Simulation summary

Ti3ZnN [P63/mmc]
functional: PBEsol
density of states within about 0.2 eV of the Fermi level: 0.398 states/eV per atom
shear modulus (Hill average): 91.23 GPa
Young's modulus (Hill average): 226.9 GPa
elastic constant C11: 298.7 GPa
elastic constant C12: 75.48 GPa
elastic constant C13: 65.41 GPa

MoPt2Se4Te2 [C2/m]
functional: PBEsol
density of states within about 0.2 eV of the Fermi level: 0.393 states/eV per atom
spin polarisation near the Fermi level: 43.86 %
largest spin moment on one atom: 2.422 μB

ScTiN2 [R-3m]
functional: LDA
density of states within about 0.2 eV of the Fermi level: 0.327 states/eV per atom
mean Fermi velocity: 5.762 10⁵ m/s

CaMn2P2 [P21/m]
functional: PBEsol+SOC
remark: doubtful
density of states within about 0.2 eV of the Fermi level: 0.832 states/eV per atom
largest spin moment on one atom: 1.400 μB
largest orbital moment on one atom, in size: 0.025 μB
observed: CaMn2P2 (P-3m1): ordered moment 4.2 μB (single crystal, for Mn, 6 K, single-crystal neutron diffraction)

FeSb2 [Pnnm]
functional: LDA
density of states within about 0.2 eV of the Fermi level: 0.490 states/eV per atom

Ag2Si [R-3m]
functional: HISS
density of states within about 0.2 eV of the Fermi level: 0.183 states/eV per atom

Zr3FeZn2 [P4/mmm]
functional: HSEsol
remark: doubtful: the run may have ended in a false, metastable or unconverged electronic or spin state
density of states within about 0.2 eV of the Fermi level: 0.473 states/eV per atom
spin polarisation near the Fermi level: 5.63 %
largest spin moment on one atom: 2.236 μB

AlBNP [Pmm2], uniaxial [001] strain of +1.2%
functional: r2SCAN
density of states within about 0.2 eV of the Fermi level: 0.160 states/eV per atom
mean Fermi velocity: 8.514 10⁵ m/s
Drude plasma energy (mean over directions): 5.604 eV
resistivity times mean free path, ρλ (mean over directions): 15.05 10⁻¹⁶ Ω m²
energy relative to the unstrained cell: 1.082 meV/atom
uniaxial stress, positive in tension: 2.448 GPa

GaAl2PN2 [P3m1]
functional: PBEsol
density of states within about 0.2 eV of the Fermi level: 0.103 states/eV per atom

IrCu2Al [P2/m]
functional: r2SCAN+SOC
density of states within about 0.2 eV of the Fermi level: 0.361 states/eV per atom
mean Fermi velocity: 5.966 10⁵ m/s

Cu2ZnPbTe4 [I-42m]
functional: r2SCAN+SOC
density of states within about 0.2 eV of the Fermi level: 0.239 states/eV per atom

ZrNi5 [Cmmm], +1.6% uniaxial strain along [010]
functional: r2SCAN+SOC
density of states within about 0.2 eV of the Fermi level: 1.003 states/eV per atom
energy relative to the unstrained cell: 1.259 meV/atom
uniaxial stress, positive in tension: 1.996 GPa

CaZnGa2Al [I-4m2], under biaxial strain of +3% in the (001) plane
functional: PBEsol
density of states within about 0.2 eV of the Fermi level: 0.253 states/eV per atom
mean in-plane stress, positive in tension: 3.513 GPa

Cu2In [Cmcm], under biaxial strain of +0.5% in the (001) plane
functional: r2SCAN
density of states within about 0.2 eV of the Fermi level: 0.268 states/eV per atom
energy relative to the unstrained cell: 0.217 meV/atom
mean in-plane stress, positive in tension: 0.428 GPa

In3Al2NAs4 [R3m]
functional: PBEsol
density of states within about 0.2 eV of the Fermi level: 0.075 states/eV per atom

Ta3Nb4 [I4/mmm], under biaxial strain of -1.5% in the (110) plane
functional: HSEsol
density of states within about 0.2 eV of the Fermi level: 1.114 states/eV per atom
energy relative to the unstrained cell: 4.969 meV/atom
mean in-plane stress, positive in tension: -3.386 GPa

alpha-Sn [Fd-3m], -1% biaxial strain in the (111) plane
functional: PBEsol
density of states within about 0.2 eV of the Fermi level: 0.068 states/eV per atom
energy relative to the unstrained cell: 1.940 meV/atom
mean in-plane stress, positive in tension: -0.850 GPa

TiZrMoSi6 [P2]
functional: PBEsol
density of states within about 0.2 eV of the Fermi level: 0.269 states/eV per atom
shear modulus (Hill average): 131.0 GPa
Young's modulus (Hill average): 311.6 GPa
Poisson's ratio (Hill average): 0.190
longitudinal speed of sound in a polycrystal: 8.127 km/s
transverse speed of sound in a polycrystal: 5.029 km/s

TaGe2 [P6222]
functional: r2SCAN+SOC
density of states within about 0.2 eV of the Fermi level: 0.347 states/eV per atom

SrMgAgSn2 [I-4m2]
functional: PBEsol
density of states within about 0.2 eV of the Fermi level: 0.222 states/eV per atom
shear modulus (Hill average): 25.00 GPa
Young's modulus (Hill average): 64.30 GPa
elastic constant C11: 81.55 GPa
elastic constant C12: 29.26 GPa
elastic constant C13: 33.72 GPa

WZnAl2 [I-4m2], -1% biaxial strain in the (001) plane
functional: r2SCAN
density of states within about 0.2 eV of the Fermi level: 0.124 states/eV per atom
energy relative to the unstrained cell: 3.519 meV/atom
mean in-plane stress, positive in tension: -3.989 GPa

LiPtIn2 [Fm-3m]
functional: r2SCAN
density of states within about 0.2 eV of the Fermi level: 0.228 states/eV per atom
mean Fermi velocity: 11.97 10⁵ m/s
Drude plasma energy (mean over directions): 7.182 eV
resistivity times mean free path, ρλ (mean over directions): 12.05 10⁻¹⁶ Ω m²

Y2CuAu [Fm-3m]
functional: r2SCAN
density of states within about 0.2 eV of the Fermi level: 0.539 states/eV per atom
mean Fermi velocity: 5.138 10⁵ m/s
Drude plasma energy (mean over directions): 4.468 eV
resistivity times mean free path, ρλ (mean over directions): 14.74 10⁻¹⁶ Ω m²

L12 ScIr3
functional: PBEsol
density of states within about 0.2 eV of the Fermi level: 1.032 states/eV per atom
mean Fermi velocity: 4.042 10⁵ m/s
shear modulus (Hill average): 129.9 GPa
Young's modulus (Hill average): 336.5 GPa
elastic constant C11: 374.5 GPa
elastic constant C12: 223.9 GPa